Computed values

MnP-type IrSi (space group Pnma, orthorhombic)
functional: vdW-DF-cx
remark: doubtful: it includes the strain energy of another functional's geometry
formation energy: -0.68 eV per atom
observed: formation enthalpy -127.6 kJ/mol (powder, high-temperature mixing calorimetry)

orthorhombic CrV₂C (space group Cmcm, orthorhombic)
functional: revTPSS
remark: doubtful: it includes the strain energy of another functional's geometry
formation energy: -0.27 eV per atom